DFT-r2SCAN predicts that Mg2PbSe3 (space group C2/m) has an ω_max(Γ) of the simulation cell of 300.0 cm⁻¹.
DFT-PBEsol predicts that Rb2TeBr5Cl (space group I4) has a conduction-band effective mass of 0.46 m_e.
r2SCAN+rVV10 gives Cs2MnCl5Br (space group I4mm) (remark: doubtful) a harmonic mean of the directional hole effective masses of 1.361 m_e.
DFT-PBEsol gives ZnTe (space group P6422) (+2.4% biaxial strain in the (11-20) plane, other dimensions held) a min. optical phonon freq. at Γ (imag. as negative) of 51.12 cm⁻¹.
DFT-HSE06 predicts that GaYLaSi (space group F-43m) (remark: without LO-TO splitting) has an ω_max(Γ) of 203 cm⁻¹.
DFT-PBEsol gives ordered AlP0.125As0.875 (space group R3m) a long-wavelength index of refraction (isotropic average) of 3.057.
OFR2 gives Ti3MoIr2 (space group Cmmm) (+1% biaxial strain in the (001) plane) an atomic volume of 14.9 Å³ per atom.
DFT-r2SCAN gives Nb2ZrCN2 (space group I4mm) an enthalpy of formation of -1.26 eV per atom.
vdW-DF3-opt2 gives Pb2TeBr2 (space group R-3m) (on the lattice of Pb2TeI2) a theoretical electronic band gap of 1.69 eV.
SevenNet-l3i5 (machine-learned potential) predicts that GaAu3Ba (space group I4mm) (remark: without LO-TO splitting) has an ω_max(Γ) of 152 cm⁻¹.
DFT-HSE06 predicts that NaAlI4 (space group I-4) has a C33 of 4.44 GPa, a C44 of 1.59 GPa, a Poisson's ratio from the Hill-averaged bulk and shear moduli of 0.354, a longitudinal wave velocity of the polycrystalline aggregate of 1.193 km/s, a polycrystalline shear wave velocity of 0.567 km/s and a ΘD (elastic) of 51.49 K.
DFT (LDA) gives MoTiSiGe (space group Pmm2) a density of states within about 0.2 eV of the Fermi energy of 0.476 states/eV per atom.
DFT-r2SCAN gives L12 TiCo3 (space group Pm-3m) (+1.5% biaxial strain in the (001) plane, other dimensions held) (remark: doubtful) a ⟨dNN⟩ of 2.555 Å, a shortest Ti–neighbor distance in the first coordination shell of 2.555 Å and a maximum first-shell Ti–neighbour separation r_max of 2.574 Å.
DFT-r2SCAN gives ZnGeO3 (space group Amm2) (+2.4% uniaxial strain along [010]) (remark: without LO-TO splitting) an ω_max(Γ) of 819 cm⁻¹.
DFT (LDA) gives MgZn5GeO8 (space group Immm) (remark: doubtful: it includes the strain energy of another functional's geometry) a mixing energy relative to Mg6GeO8 and Zn6GeO8 in the Fm-3m structure of -1.576 meV/atom.
DFT-PBEsol gives ScYO2H2 (space group P-4m2) a min. optical phonon freq. at Γ (imag. as negative) of 122.0 cm⁻¹, a ⟨ε∞⟩ of 5.519, a long-wavelength index of refraction (isotropic average) of 2.349 and a linear birefringence (e-ray index minus o-ray index) of -0.009.
DFT-PBEsol gives VWIrPt (space group Pmmm) a bulk elastic modulus of 319 GPa.
DFT-PBEsol predicts that ordered AlAs0.2Sb0.8 (space group I-4m2) has a polycrystalline shear wave velocity of 2.706 km/s and a ΘD (elastic) of 295.9 K.
DFT-HSE06 gives Co3IrZr2 (space group R-3m) a density of states within about 0.2 eV of the Fermi energy of 0.810 states/eV per atom.
DFT-PBEsol gives cubic ScN (+4.5% uniaxial strain along [111], other dimensions held) a min. optical phonon freq. at Γ (imag. as negative) of 253.8 cm⁻¹.
DFT (LDA) predicts that AlSc2N3 (space group Pmmm) has a theoretical minimum vertical band gap of 0.269 eV.
DFT-HSE06 gives AuPd2In (space group I4/mmm) a density of states within about 0.2 eV of the Fermi energy of 0.216 states/eV per atom.
revTPSS predicts that SrSiO3 (space group Pm-3m) has an atomic volume of 9.9 Å³ per atom. Measurements on SrSiO3 (C2/c) find a volume of 14.92 Å³/atom (293 K, diffraction).
optB88-vdW gives Tl3La3Se2STe3 (space group Cm) an atomic volume of 34.6 Å³ per atom.
DFT-HSE06 predicts that Zn3V (space group P63/mmc) (remark: doubtful: it includes the strain energy of another functional's geometry) has a ΔE relative to Pm-3m of -14.02 meV/atom.
BEEF-vdW gives Zn2HgSeTe2 (space group Imm2) (+0.5% uniaxial strain along [010]) (remark: doubtful: the gap is so narrow that the bands may be crossed or inverted) a theoretical minimum vertical band gap of 0.048 eV.
DFT-HSE06 gives In2S3 (space group C2/c) a theoretical electronic band gap of 1.43 eV. Measurements on In2S3 (β, I41/amd) find a band gap of 2.0 eV.
DFT-HSE06 gives Ca2HfZrAs4 (space group P2/m) (remark: without LO-TO splitting) an ω_max(Γ) of 239 cm⁻¹.
DFT-HSE06 gives InPdRuAl (space group F-43m) a theoretical electronic band gap of 0.00 eV.
DFT-PBEsol gives ordered Sn0.125Ge0.75Si0.125 (space group I-4) (+2% biaxial strain in the (001) plane) a strain-induced change in total energy of 6.623 meV/atom and an average in-plane stress (tensile positive) of 2.178 GPa.
PET-OMAD-S (machine-learned potential) predicts that MgAg2SiS4 (space group I-42m) has a shear modulus (VRH average) of 18.00 GPa, an E_Hill of 49.40 GPa, a C11 of 80.57 GPa, a C12 of 56.18 GPa, a C13 of 56.67 GPa and a C33 of 79.35 GPa.
DFT-PBEsol gives Al5Ga2As2Sb5 (space group R3m) (+2.4% uniaxial strain along [0001]) a min. optical phonon freq. at Γ (imag. as negative) of 28.71 cm⁻¹.